DFT results

Formula & Symmetry & System & Theory & Remark & Result & lab value \\
\hline
CuZnGaSe3 & C2221, orthorhombic & - & r²SCAN+rVV10 & - & mass density 5.53 g/cm3; decomposition energy ΔEd (compound minus competing phases) 4 meV atom⁻¹; atomisation energy per atom 3.47 eV/atom & - \\
SrIrIn2 & Cmcm, orthorhombic & - & r²SCAN+rVV10 & - & elongation of the crystal's equilibrium form 1; flatness of the Wulff construction 1.14; surface area fraction of the dominant form on the equilibrium crystal shape 27 %; weighted surface energy of the Wulff shape 1.069 J/m2; formation energy at a particle size of 5 nm -0.313 eV/atom; sphericity of the Wulff shape 0.95 & - \\
BiScTe3 & R3m, rhombohedral & - & r²SCAN+rVV10 & - & E_f -0.83 eV/atom & - \\
MgHfIn2 & P4/mmm, tetragonal & - & DFT-r2SCAN & - & V/N 21.1 Å³/atom & - \\
(001) Mg2Hg2CdSe5 surface & I-4m2, tetragonal & - & r²SCAN+rVV10 & may be polar & γ_surf 1.34 J/m2 & - \\
Li7W5O16 & P-1, triclinic & - & r²SCAN+U & - & maximum local magnetic moment 0.90 Bohr magnetons; volume magnetization μ0M 0.11 T & - \\
Y15TiSe16S16 & C2 & - & DFT-r2SCAN & - & bulk modulus B0 56 GPa & - \\
Ca2Ga3 & Fdd2 & interstitial F & BEEF-vdW & - & single-atom fluorine binding energy in the host 4.30 eV; effective volume of one added fluorine atom 13.8 Å³; net cell magnetic moment change ΔM for one added F atom 0.00 Bohr magnetons & - \\
(100) zircon-type scandium vanadate surface & - & atoms: as cut, against: InP & HSE06, as a correction to r²SCAN+rVV10 & - & HSE06 ionization potential 8.61 eV; EA (HSE06) 4.45 eV & - \\
Zn3Ta2O8 & C2/c, monoclinic & - & G0W0 with spin-orbit coupling & - & calculated energy gap 5.79 eV & band gap = 4.5 eV (powder, UV-Vis diffuse reflectance) \\
(10-10) Rh3Cu2Sb surface & P-62m, hexagonal & - & r²SCAN+rVV10 & - & γ_surf 2.15 J/m2 & - \\
(21-30) Zr5Al3C surface & P63/mcm, hexagonal & - & DFT-r2SCAN & - & vacuum work function 4.44 eV & - \\
MgS2O7 (magnesium pyrosulfate) & P-1, triclinic & - & G0W0 from r²SCAN, before the exciton & - & calculated G0W0 band gap without excitonic effects 10.17 eV & - \\
Y2W2O7 & C2/m & - & r²SCAN+U & the magnetic order is undecided & maximum local magnetic moment 1.46 Bohr magnetons; volume magnetization μ0M 0.00 T; energy change from FM to the most stable non-FM ordering -7 meV per magnetic atom & - \\
PtTe & R-3m, rhombohedral & - & r²SCAN+D4 & - & energy per unit area required to peel a layer from the bulk 37.47 meV/Å^2 & - \\
Cu2HgSiTe4 & I-42m, tetragonal & - & HSE06+D3 & - & calculated energy gap 0.95 eV & - \\
BeGeN2 & Pna21 & (010) surface, atoms: as cut & r²SCAN+rVV10 & - & semilocal IP 6.02 eV; semilocal EA 1.88 eV & - \\
L10 NiPt & P4/mmm & - & OFR2 & - & V/N 12.9 Å³/atom & - \\
(2-10) YBi17In6O36 surface & P1, triclinic & - & DFT-r2SCAN & - & γ_surf 0.36 J/m2 & - \\
Bi3InTe6 & R-3m, rhombohedral & - & r²SCAN+rVV10 & - & mass density 7.31 g/cm3; decomposition energy ΔEd (compound minus competing phases) 16 meV atom⁻¹; atomisation energy per atom 2.80 eV/atom; Fermi-level density of states 0.01 per eV per atom & - \\
LiBa7W8O32 & I-4, tetragonal & - & DFT-r2SCAN & - & V/N 16.5 Å³/atom & - \\
Er2SnI2 & R-3m & - & HSE06+D3 & - & E_f -1.25 eV/atom & - \\
Cd4Te2SeS & I-4, tetragonal & - & DFT-HSE06 & - & calculated energy gap 1.55 eV & - \\
Rb6PdGe2 & R-3m & (0001) surface & DFT-r2SCAN & - & vacuum work function 1.94 eV & - \\
Mn3Fe3Ge2 & P-6m2, hexagonal & - & DFT-r2SCAN & - & V/N 13.0 Å³/atom & - \\
Y2Ge & P-62m, hexagonal & - & DFT-r2SCAN & - & mass density 5.36 g/cm3; decomposition energy ΔEd (compound minus competing phases) 38 meV atom⁻¹; atomisation energy per atom 4.83 eV/atom; Fermi-level density of states 0.32 per eV per atom & - \\
Rb2TaNiS4 & C2/c, monoclinic & - & r²SCAN+rVV10 & - & E_f -1.23 eV/atom & - \\
MnZnBi & P21/m & - & DFT-r2SCAN & the magnetic order is undecided & magnetic moment 0.00 μ_B/atom & - \\
Nb3Ge2 & P4/mbm & interstitial F & DFT-r2SCAN & - & single-atom fluorine binding energy in the host 1.59 eV; effective volume of one added fluorine atom 8.9 Å³; net cell magnetic moment change ΔM for one added F atom 0.00 Bohr magnetons & - \\
Ba8Sr23LuO32 & P4/mmm & - & DFT-r2SCAN & - & magnetic moment 0.00 μ_B/atom & - \\
RbPN2 & I-42d, tetragonal & - & r²SCAN+rVV10 & - & magnetic moment 0.00 μ_B/atom & - \\
Ca2Hf7O16 & R-3, rhombohedral & - & an optimally tuned hybrid with spin-orbit coupling & - & calculated energy gap 6.81 eV & - \\